Computed values

Within DFT-PBEsol, zinc-blende LiI (F-43m) is found to have a volumetric mass density of 3.505 g/cm^3, an average nearest-neighbor distance ⟨dNN⟩ of 2.741 Å, a unit-cell edge length a of 6.330 Å and a minimum nearest-neighbour distance for Li of 2.741 Å. When LiI (Fm-3m) is measured, the density is 4.08 g/cm³ (theoretical density).
ordered PbTe0.25Se0.75 (Pm-3m) was studied in DFT-PBEsol, where its volumetric mass density equals 8.347 g/cm^3, its average nearest-neighbor distance ⟨dNN⟩ equals 3.096 Å, its unit-cell edge length a equals 6.192 Å, its average nearest-neighbor distance around Se (CN = 6) equals 3.096 Å and its average nearest-neighbor distance around Te (CN = 6) equals 3.096 Å.
Au3Cu (Pm-3m) was studied in DFT-PBEsol, where its volumetric mass density equals 17.36 g/cm^3, its average nearest-neighbor distance ⟨dNN⟩ equals 2.808 Å, its unit-cell edge length a equals 3.971 Å and its mean bond length between the Cu site and its 12 nearest neighbours equals 2.808 Å. Experiment gives it a = 3.965 Å (diffraction).
L10 PtPd was studied in DFT-PBEsol, where its volumetric mass density equals 17.00 g/cm^3, its average nearest-neighbor distance ⟨dNN⟩ equals 2.749 Å, its average nearest-neighbor distance around Pd (CN = 12) equals 2.751 Å and its average nearest-neighbor distance around Pt (CN = 12) equals 2.751 Å.
rock-salt YAs (Fm-3m) (-1.5% biaxial strain in the (001) plane) was studied in DFT-PBEsol, where its volumetric mass density equals 5.882 g/cm^3, its average nearest-neighbor distance ⟨dNN⟩ equals 2.831 Å, its d_min(Y–first shell) equals 2.831 Å, its longest Y–neighbour distance in the first coordination sphere equals 2.885 Å and its perpendicular strain ε⊥ along the (001) normal equals 0.369 %. Experiment gives unstrained YAs (cubic, Fm-3m) a density of 5.59 g/cm³.
ZnCuO2 (I-42d) was studied in DFT (r2SCAN), where its volumetric mass density equals 5.745 g/cm^3, its average nearest-neighbor distance ⟨dNN⟩ equals 1.961 Å, its unit-cell edge length a equals 4.566 Å, its unit cell dimension c equals 8.923 Å and its mean bond length between the Cu site and its 4 nearest neighbours equals 1.961 Å.
Within DFT-PBEsol, Pt2GeSi (P4/mmm) is found to have a volumetric mass density of 13.39 g/cm^3, an average nearest-neighbor distance ⟨dNN⟩ of 2.631 Å, a unit-cell edge length a of 2.971 Å, a unit cell dimension c of 6.896 Å and a mean bond length between the Pt site and its 14 nearest neighbours of 2.900 Å.
Within DFT-PBEsol, cubic diamond (C) (-2% biaxial strain in the (001) plane) is found to have a volumetric mass density of 3.673 g/cm^3, an average nearest-neighbor distance ⟨dNN⟩ of 1.522 Å, a d_min(C–first shell) of 1.522 Å, a longest C–neighbour distance in the first coordination sphere of 1.522 Å and a perpendicular strain ε⊥ along the (001) normal of 0.538 %. In experiments on unstrained C (diamond, Fd-3m), the density is 3.52 g/cm³ (300 K).
Within DFT-PBEsol, Os (P63/mmc) is found to have a volumetric mass density of 22.71 g/cm^3, an average nearest-neighbor distance ⟨dNN⟩ of 2.670 Å, a unit-cell edge length a of 2.730 Å, a unit cell dimension c of 4.311 Å and a mean bond length between the Os site and its 12 nearest neighbours of 2.700 Å. In the lab, it shows a density of 22.48 g/cm³ (hcp, 293 K) and a = 2.735, c = 4.319 Å (hcp, 298 K).
zinc-blende GaP (-2.4% biaxial strain in the (001) plane) was studied in DFT-PBEsol, where its volumetric mass density equals 4.277 g/cm^3, its average nearest-neighbor distance ⟨dNN⟩ equals 2.334 Å, its d_min(Ga–first shell) equals 2.334 Å, its longest Ga–neighbour distance in the first coordination sphere equals 2.334 Å and its perpendicular strain ε⊥ along the (001) normal equals 2.068 %. In experiments on unstrained GaP (F-43m), the density is 4.13 g/cm³ (theoretical density).
Within DFT-PBEsol, Nb2TaN3 (P-62m) is found to have a volumetric mass density of 10.62 g/cm^3, an average nearest-neighbor distance ⟨dNN⟩ of 2.208 Å, a unit-cell edge length a of 5.078 Å, a unit cell dimension c of 2.862 Å and a mean bond length between the Nb site and its 6 nearest neighbours of 2.225 Å.
Within DFT-PBEsol, YPb3 (Pm-3m) is found to have a volumetric mass density of 10.62 g/cm^3, an average nearest-neighbor distance ⟨dNN⟩ of 3.399 Å, a unit-cell edge length a of 4.807 Å and a mean bond length between the Pb site and its 12 nearest neighbours of 3.399 Å. In experiments on it, a = 4.823 Å (diffraction).
defect chalcopyrite Ga2CdTe4 was studied in DFT-PBEsol, where its volumetric mass density equals 5.763 g/cm^3, its average nearest-neighbor distance ⟨dNN⟩ equals 2.659 Å, its unit-cell edge length a equals 6.103 Å, its unit cell dimension c equals 11.79 Å and its mean bond length between the Ga site and its 4 nearest neighbours equals 2.638 Å. Measurements on it find a density of 5.77 g/cm³ (defect chalcopyrite) and a = 6.093, c = 11.81 Å (thiogallate).
zinc-blende InP (-1.5% uniaxial strain along [001]) was studied in DFT-PBEsol, where its volumetric mass density equals 4.786 g/cm^3, its average nearest-neighbor distance ⟨dNN⟩ equals 2.542 Å, its d_min(In–first shell) equals 2.542 Å, its longest In–neighbour distance in the first coordination sphere equals 2.542 Å and its average strain perpendicular to the loading direction equals 0.544 %. As measured, unstrained InP (F-43m) has a density of 4.787 g/cm³ (300 K).
Within DFT-PBEsol, Al2InN2As (I-4m2) is found to have a volumetric mass density of 4.815 g/cm^3, an average nearest-neighbor distance ⟨dNN⟩ of 2.076 Å, a unit-cell edge length a of 3.493 Å, a unit cell dimension c of 15.36 Å and a mean bond length between the N site and its 4 nearest neighbours of 2.076 Å.
Within DFT-PBEsol, AgAl3 (Pm-3m) is found to have a volumetric mass density of 4.776 g/cm^3, an average nearest-neighbor distance ⟨dNN⟩ of 2.852 Å, a unit-cell edge length a of 4.034 Å, an average nearest-neighbor distance around Al (CN = 12) of 2.852 Å and an average nearest-neighbor distance around Ag (CN = 12) of 2.852 Å.